Calculated properties

Compound & Symmetry & Case & Functional & Remark & Total magnetic moment per atom [μB/atom] & observed \\
\hline
S$_{2}$Se$_{2}$SnV & P3m1 & -1.5% uniaxial strain along [1-100] & LDA & - & 0.17 & - \\
Fe$_{13}$Sn$_{3}$ & Pm$\bar{3}$m & at 5 GPa & GGA-PBEsol & - & 1.72 & - \\
CoFe$_{2}$Mn & P2/m & +2% biaxial strain in the (001) plane, other dimensions held & GGA-PBE & - & 2.12 & - \\
Fe$_{2}$Pd & P6$_{3}$/mmc & - & GGA-PBE & - & 2.01 & - \\
CoNb$_{6}$Zn$_{6}$ & R$\bar{3}$m & - & GGA-PBE & - & 0.13 & - \\
Co6AsP & C2 & -1% biaxial strain in the (010) plane & GGA-PBEsol & - & 0.70 & - \\
Mn$_{3}$Ni$_{3}$Sn$_{2}$ & Pm & +2.4% uniaxial strain along [100] & GGA-PBE & - & 0.56 & unstrained Ni1.5Mn1.5Sn (alloy, Fm-3m): saturation moment per atom 1 μB (3 K, SQUID M(H) extrapolated from 7 T to zero field) \\
cubic LaFeO3 & Pm-3m & - & r²SCAN & - & 0.81 & LaFeO3 (orthorhombic perovskite, Pnma): saturation moment per atom 0.0088 μB (single crystal, in a saturating field, weak ferromagnetic moment of canted antiferromagnet) \\
Fe$_{2}$O$_{14}$P$_{4}$Sr & P$\bar{1}$ & +3% biaxial strain in the (001) plane, other dimensions held & GGA-PBEsol & not the ground state & 0.48 & - \\
CuCrS2 & R3m & +3% biaxial strain in the (0001) plane & GGA-PBEsol & - & 0.75 & - \\
CrF$_{7}$Na$_{2}$Zn & Imma & - & r²SCAN & - & 0.27 & - \\
EuIn2As2 & P63/mmc & +2% uniaxial strain along [1-100] & GGA-PBEsol & - & 1.40 & unstrained EuIn2As2 (hexagonal, P63/mmc): saturation moment per atom 1.4 μB (single crystal, in a saturating field, 5 K, SQUID magnetisation) \\
Ni & Im$\bar{3}$m & - & r²SCAN & - & 0.61 & Ni (bcc, Im-3m): saturation moment per atom 0.52 μB (film, grown on GaAs(100), thickness up to 3.5 nm) \\
AlCuMnZn & P4mm & - & r²SCAN & - & 0.73 & - \\
FePt & Pm$\bar{3}$m & - & GGA-PBEsol & not the ground state & 1.69 & FePt (L1_0, P4/mmm): saturation moment per atom 1.7 μB (approximate value, magnetometry) \\
CoFeNiTi & Pmm2 & - & vdW-DF-cx & - & 0.82 & - \\